Q: What does r2SCAN give for NiGeC (F-43m) (on the lattice of NiSiC)?
A: The magnetization M is 0.00 Bohr magnetons per atom.

Task: estimate the rev-vdW-DF2 result for a sheet of VSnSe4.
Answer: magnetization M 0.14 Bohr magnetons per atom

Experiment gives unstrained MnNi3 (Cu3Au type, Pm-3m) a saturation moment per atom of 1.1 μB (0 K, ordered state).
Task: estimate the PBE result for L12 MnNi3 (Pm-3m) (+2% uniaxial strain along [111]).
Answer: magnetization M 1.21 Bohr magnetons per atom

Task: estimate the HSE06 result for defect chalcopyrite Ga2MnS4 (spins ferromagnetic).
Answer: magnetization M 0.71 Bohr magnetons per atom

Q: What does revPBE give for WMnO4 (Cmmm, orthorhombic) (spins ferromagnetic)?
A: The magnetization M is 0.72 Bohr magnetons per atom.

Q: What does WC give for LiPt2Fe (P4/mmm, tetragonal) (on the lattice of FePt2Ni)?
A: The magnetization M is 0.91 Bohr magnetons per atom.

Task: estimate the BLYP result for MnFeRuNi5 (Pmm2).
Answer: magnetization M 0.90 Bohr magnetons per atom

Q: What does PBEsol give for ScYCe2O6 (P3m1, trigonal) (at 2 GPa)?
A: The magnetization M is 0.20 Bohr magnetons per atom.

Q: What does PW91 give for Pt3Co5Ni2 (P3m1, trigonal)?
A: The magnetization M is 1.06 Bohr magnetons per atom.

Q: What does PW91 give for Sn2NiFe (P6/mmm, hexagonal) (at 6 GPa)?
A: The magnetization M is 0.44 Bohr magnetons per atom.

Task: estimate the HSE06 result for Ni2NBr (P-6m2, hexagonal) (at 10 GPa).
Answer: magnetization M 1.00 Bohr magnetons per atom

Q: What does PBEsol give for MnTiCa2O6 (P4/mmm, tetragonal) (remark: not the ground state)?
A: The magnetization M is 0.30 Bohr magnetons per atom.

Task: estimate the PBE result for ZnMnMgN3 (Cc, monoclinic) (+2.4% biaxial strain in the (100) plane, other dimensions held).
Answer: magnetization M 0.33 Bohr magnetons per atom

Q: What does PBE+U give for Ca2MoCrO6 (P4/mmm)?
A: The magnetization M is 0.00 Bohr magnetons per atom.

Task: estimate the PBE+D3(BJ) result for ReMo3S4Se4 (P3m1, trigonal).
Answer: magnetization M 0.00 Bohr magnetons per atom

Task: estimate the PBEsol result for FeRuBi2O6 (R3, rhombohedral).
Answer: magnetization M 0.39 Bohr magnetons per atom

When Pd3Fe (Pm-3m) is measured, the net moment is 1.1 μB/atom (reduced to 0 K, by magnetic induction measurements).
Task: estimate the PBEsol result for L12 Pd3Fe (Pm-3m, cubic).
Answer: magnetization M 1.08 Bohr magnetons per atom

Task: estimate the PBEsol result for Ni7Co2Fe2Mn (Amm2, orthorhombic).
Answer: magnetization M 1.30 Bohr magnetons per atom

In experiments on FeCo (ordered CsCl type, Pm-3m), the saturation moment per atom is 2.5 μB (298 K, atomically ordered, approximate value).
Q: What does LDA give for FeCo (Cmmm, orthorhombic)?
A: The magnetization M is 2.02 Bohr magnetons per atom.

Q: What does PW91 give for Co2Ag (P-3m1, trigonal)?
A: The magnetization M is 1.12 Bohr magnetons per atom.

Q: What does PBE+U give for MnNaO2 (P-1, triclinic) (-0.5% uniaxial strain along [001])?
A: The magnetization M is 0.00 Bohr magnetons per atom.

Experimentally, FeGe (B20, P213) has a saturation moment per atom of 0.5 μB (bulk, field-saturated helimagnet).
Task: estimate the LDA result for hexagonal FeGe.
Answer: magnetization M 0.63 Bohr magnetons per atom

Experimentally, Fe0.5Cu0.5Cr2S4 (alloy, cation-ordered spinel, F-43m) has a saturation moment per atom of 0.247 μB (298 K, room temperature, not low-temperature saturation, vibrating sample magnetometer).
Task: estimate the PBE result for thiospinel FeCr4CuS8.
Answer: magnetization M 0.50 Bohr magnetons per atom

Q: What does PBE give for Mn2NF2Cl (Pmmm) (remark: not the ground state)?
A: The magnetization M is 1.12 Bohr magnetons per atom.

Q: What does PBE+U give for MnCuCaF6 (P-31c, trigonal)?
A: The magnetization M is 0.44 Bohr magnetons per atom.

Task: estimate the PBE result for Cu2Cs2Cl3I3 (Cm, monoclinic) (remark: doubtful).
Answer: magnetization M 0.08 Bohr magnetons per atom

Q: What does PBE+U give for GdNi2In7 (I4/mmm)?
A: The magnetization M is 0.00 Bohr magnetons per atom.

Task: estimate the revPBE result for PdCoMn2 (P4/mmm, tetragonal).
Answer: magnetization M 2.27 Bohr magnetons per atom

Task: estimate the PBE+U result for V5Rb2O13 (I4mm, tetragonal).
Answer: magnetization M 0.05 Bohr magnetons per atom

Task: estimate the r2SCAN result for Na3Mn2FeO6 (P-1).
Answer: magnetization M 0.00 Bohr magnetons per atom

Q: What does PBE+U give for Cs2InNiF6 (Fm-3m)?
A: The magnetization M is 0.12 Bohr magnetons per atom.

Task: estimate the LDA result for CrTiN2 (P4/mmm, tetragonal).
Answer: magnetization M 0.55 Bohr magnetons per atom